Formula & Space group & Method & Volume [A^3/atom] & expt. \\
\hline
NdBO3 & Pnma & r2SCAN+rVV10 & 12 & volume 11.73 Å³/atom (diffraction) \\
trigonal Sr$_{4}$Ta$_{2}$O$_{9}$ & P$\bar{3}$c1, No. 165 & r2SCAN+rVV10 & 15 & - \\
tetragonal Li$_{2}$SnGeS$_{4}$ & I$\bar{4}$2m, No. 121 & r2SCAN & 20 & - \\
tetragonal AgIn$_{2}$AsTe$_{2}$ & I$\bar{4}$m2, No. 119 & PBE0 & 32 & - \\